Calculations on YScCu₂Ga₂ (space group P-3m1, No. 164) with HSE03 yield a computed bandgap of 0.00 eV.
With DD-RSH-CAM, we obtain for KSrP (space group F-43m, No. 216) a computed bandgap of 2.24 eV.
Calculations on CaCoOS (space group Cmc2₁, No. 36) (+4.5% shear, axes [010] and [100]) with DFT-PBEsol (remark: doubtful: the gap is so narrow that the bands may be crossed or inverted) yield a computed bandgap of 0.05 eV.
Calculations on YAgS₂ (space group P3m1, No. 156) with DFT-HSE06 yield a computed bandgap of 3.15 eV.
Calculations on Rb3TlCl4 (space group I4/mmm) (-3% biaxial strain in the (100) plane) with DD-RSH-CAM yield a computed bandgap of 6.25 eV.
With r2SCAN+D3(BJ), we obtain for gamma-Ge3N4 (space group Fd-3m) a computed bandgap of 2.72 eV.
With r2SCAN+SOC, we obtain for ZrHfN₂ (space group R-3m, No. 166) (constrained to the YHfN₂ lattice) a computed bandgap of 0.00 eV.
Calculations on BaCa₃O₄ (space group Cmmm, No. 65) with DD-r2SCANH yield a computed bandgap of 5.52 eV.
Calculations on AlBPSb (space group P3m1, No. 156) ((0001) in-plane biaxial strain of +1%) with SCAN0 yield a computed bandgap of 2.09 eV.
Calculations on 8H-silicon carbide (uniaxially strained by -1.5% along [1-100]) with DFT (LDA) yield a computed bandgap of 1.51 eV. Experimentally, unstrained SiC (8H, P63mc) has a band gap of 2.86 eV (indirect, exciton gap).
Calculations on wurtzite cadmium sulfide (uniaxially strained by +1% along [11-20]) with vdW-DF-C09 yield a computed bandgap of 1.21 eV. Measurements on unstrained CdS (wurtzite, P63mc) find a band gap of 2.41 eV (direct).
Calculations on Rb₃VO₄ (rubidium orthovanadate) (space group I-42m, No. 121) with r2SCANh yield a computed bandgap of 4.55 eV.
Calculations on In₂BP₃ (space group I-4m2, No. 119) (uniaxially strained by +3% along [001]) with PBE0 yield a computed bandgap of 1.76 eV.
Calculations on KNaHgTe2 (space group I-4m2) with DFT-HSE06 (remark: doubtful: two programs disagree under PBEsol) yield a computed bandgap of 0.90 eV.
Calculations on BaMoO4 (space group I41/amd) with DFT (LDA) yield a computed bandgap of 3.96 eV. Experimentally, BaMoO4 (scheelite, I41/a) has an optical gap of 4.47 eV (powder, ball-milled 30 min at 850 rpm, crystallite size 27 nm, UV-Vis absorption).
With HSE06+D3, we obtain for C₂HgN₂S₂ (space group C2/m, No. 12) a computed bandgap of 3.50 eV.
With DFT-HSE06, we obtain for BaAu₂Ga₂ (space group I4/mmm, No. 139) (uniaxially strained by +1.5% along [001]) a computed bandgap of 0.00 eV.
With r2SCAN+SOC, we obtain for PtRh₃ (space group Pmm2, No. 25) a computed bandgap of 0.00 eV.
Calculations on 4H-tin disulfide with r2SCAN+D3(BJ) yield a computed bandgap of 1.59 eV. As measured, it has a band gap of 2.22 eV (4-layer polytype, optical absorption).
With DD-r2SCANH, we obtain for InGa₂AlSb₄ (space group Cm, No. 8) a computed bandgap of 0.89 eV.
With DFT (LDA), we obtain for FeCr₂S₄ (iron chromium sulfide) (space group C2/m, No. 12) ((001) in-plane biaxial strain of -1.6%) a computed bandgap of 0.00 eV.
With PBE0, we obtain for CdZn₃Te₄ (space group R3m, No. 160) ([11-20] axis strained by +4.5%, remaining dimensions unchanged) a computed bandgap of 2.32 eV.
With DFT-HSE06, we obtain for Nb₂Al₃ (space group Fdd2, No. 43) a computed bandgap of 0.00 eV.
With DFT-HSE06, we obtain for CsLi₂As (space group Pmmn, No. 59) (constrained to the CsLi₂Sb lattice) a computed bandgap of 1.11 eV.